Cd substituting for Mg in MgNbGa2 in P4/mmm (1 in 8) was studied in r2SCAN+rVV10, where its substitution energy equals 0.54 eV.
CuIrRu(101) in P4/nmm (10.4 Å slab) was studied in HSE06 hybrid DFT, where its DOS within ~0.2 eV of E_F equals 0.668 states/eV per atom.
Within SevenNet-0 (machine-learned potential), K2IrBr6 in C2/m (remark: without LO-TO splitting) is found to have a highest-frequency Γ mode without LO–TO splitting of 192 cm-1. In experiments on K2IrBr6 (Fm-3m), the highest zone-centre phonon is 233 cm⁻¹ (295 K, infrared spectroscopy).
Sr2CaAl7 in P-4m2 was studied in GGA-PBEsol, where its calculated E_gap equals 0.00 eV.
Within HISS+SOC, In2TeS4 in I4/m is found to have a calculated minimum direct band gap of 3.065 eV.
Within vdW-DF3-opt1, Ta6VRu in I4/mmm is found to have a DOS within ~0.4 eV of E_F of 0.979 states/eV per atom.
Within HSE06 hybrid DFT, the (001) surface of BaSr4Ca8 in C2/m (16.4 Å film) (remark: doubtful: it includes the strain energy of another functional's geometry) is found to have a γ_surf of 0.45 J/m^2.
F substituting for C (next to 2 Hf and 4 Ta) in HfTa4C5 in I4/m (1 in 15) was studied in r2SCAN meta-GGA, where its DOS within ~0.4 eV of E_F equals 0.317 states/eV per atom.
Within GGA-PBEsol, zirconium substituting for uranium (Zr_{U}) in uranium trisilicide in Pm3̄m (site fraction 1/8) is found to have a DOS within ~0.4 eV of E_F of 0.781 states/eV per atom.
Within DFT-LDA, Sc₅GeTe₅(100) in C2/m (6.0 Å slab) (remark: doubtful: it includes the strain energy of another functional's geometry) is found to have a γ_surf of 1.19 J/m^2.
Ru₂Cr(100) in Pnma (10.3 Å slab) was studied in GGA-PBEsol, where its γ_surf equals 3.30 J/m^2.
Ga₅NPAs₃(010) in Imm2 (7.6 Å slab) was studied in HSE06 hybrid DFT, where its γ_surf equals 0.61 J/m^2.